Within PBEsol, Al3Rh2Nb [No. 123] (under biaxial strain of +1% in the (001) plane) is found to have a lowest zone-center optical phonon frequency (negative if imaginary) of 113.7 cm^-1.
YCaTeSe [No. 8] was studied in r2SCAN, where its lattice constant a equals 7.339 Å, its cell length b equals 4.234 Å, its c equals 7.503 Å, its volumetric mass density equals 5.058 g/cm³, its mean nearest-neighbour (NN) spacing equals 2.968 Å and its mean Ca–neighbor distance (6 nearest neighbors) equals 3.041 Å.
CdNa2Cl4 [No. 65] was studied in PBEsol (remark: without LO-TO splitting), where its highest-frequency Γ mode without LO–TO splitting equals 216 cm^-1.
RuHf2N3 [No. 71] was studied in PBEsol, where its Debye temperature from elastic constants equals 382.8 K.
Within PBEsol, CuInYMg [No. 216] is found to have a mean atomic volume of 20.5 Å³/atom.
ZnB2GeO6 [R-3] was studied in HSE06, where its mean atomic volume equals 8.8 Å³/atom.
gamma-MoC [P-6m2] (+1% biaxial strain in the (0001) plane) was studied in LDA, where its lowest zone-center optical phonon frequency (negative if imaginary) equals 551.8 cm^-1.
InZr3 [No. 194] was studied in HSE12s, where its incompressibility equals 102 GPa.
Within r2SCAN+SOC, Zr2Ti [No. 139] is found to have a mean atomic volume of 21.5 Å³/atom.
Experimentally, unstrained MgWO4 (wolframite, monoclinic, P2/c) has a band gap of 4.06 eV. wolframite-type MgWO4 [P2/c] (+0.8% biaxial strain in the (001) plane) was studied in DD-r2SCANH, where its calculated direct gap Eg,dir equals 5.922 eV.
Zn4HfY3 [No. 123] was studied in HSE06, where its electronic density of states near the Fermi level (within about 0.2 eV) equals 0.610 states/eV per atom.
Within OFR2, CoAlCu [I4mm] is found to have a calculated E_gap of 0.00 eV.
Within HSE06, BiIn2NaI6 [No. 146] is found to have a calculated E_gap of 2.57 eV.
Within HSE06, NiSbTe [No. 156] is found to have a calculated E_gap of 0.00 eV.
HfNbCGa [P63mc] was studied in r2SCAN, where its electrical resistivity at 300 K equals 23.6 μΩ-cm.
Within PBEsol, NaKRbP [No. 216] is found to have an enthalpy of formation of -0.20 eV/atom.